DFT results

At the DFT (r2SCAN) level, Sn4PdRhBa2 (#38) (biaxially strained by -3% in the (100) plane) shows a volume of 26.6 Å³/atom.
In experiments on C6H10O3 (P32), the volume is 8.81 Å³/atom (180 K, diffraction). According to r²SCAN+D3(BJ), C6H10O3 (#145) (remark: doubtful: two programs disagree under rVV10) has a volume of 8.3 Å³/atom.
According to rev-vdW-DF2, Hf3SSeTe4 (#156) (under 2 GPa pressure) has a volume of 26.2 Å³/atom.
Measurements on CuAl2 (I4/mcm) find a volume of 14.96 Å³/atom (diffraction). According to EAM (force field), CuAl2 (#139) has a volume of 13.4 Å³/atom.
In experiments on SiS2 (Ibam), the formation enthalpy is -250 kJ/mol (298 K, thermochemical tables). According to DFT-LDA, SiS2 (#205) has a formation energy of -0.40 eV/atom.
In experiments on unstrained In2Ca (In2Ca type, P63/mmc), a = 4.9, c = 7.75 Å. According to DFT (r2SCAN), In2Ca (#194) (biaxially strained by +1.5% in the (11-20) plane) has a lattice constant a of 4.949 Å, a lattice constant c of 7.929 Å, a density of 5.390 g/cm³, a mean distance to the nearest neighbour of 3.042 Å, a shortest distance from Ca to its first shell of neighbours of 3.249 Å and a longest distance from Ca to its first shell of neighbours of 3.965 Å.
According to hybrid DFT (HSE06), CsHS (#11) has a theoretical band gap of 4.21 eV.
According to hybrid DFT (HSE06), Al3RuTa2 (#194) has a theoretical band gap of 0.00 eV.
At the HSE06+D3(BJ) level, C2I4O2Pt2 (#15) (biaxially strained by +0.8% in the (010) plane) (remark: doubtful) shows a hole mass (harmonic mean over directions) of 1.736 m_e.
According to hybrid DFT (HSE06), Mo3W4Nb2 (#164) has a theoretical band gap of 0.00 eV.
At the DFT (PBEsol) level, Mg5Eu (#191) shows a formation energy of -0.04 eV/atom.
According to DFT (r2SCAN), CaGe2P2 (#166) (biaxially strained by +1.6% in the (0001) plane) has a density of states within about 0.2 eV of the Fermi level of 0.057 states/eV per atom, an energy relative to the unstrained cell of 4.842 meV/atom and a mean in-plane stress, positive in tension of 2.418 GPa.
According to HSE12s, Ni7PtCoFe3 (#47) (biaxially strained by +0.5% in the (001) plane) has a theoretical band gap of 0.00 eV.
According to DFT (r2SCAN), La2CdSi2 (C2/m) has a formation energy of -0.64 eV/atom.
According to rev-vdW-DF2, PbPdS4 (#10) (in the unit cell of PdSnS4) has a mean distance to the nearest neighbour of 2.454 Å and a mean distance from the Pb site to its 6 nearest neighbours of 2.665 Å.
At the rev-vdW-DF2 level, ZnCaAsI (#166) (applied [1-100]–[0001] shear of +3.6%) shows a hole mass (harmonic mean over directions) of 0.283 m_e, an energy relative to the unstrained cell of 0.736 meV/atom and a shear stress of 0.193 GPa.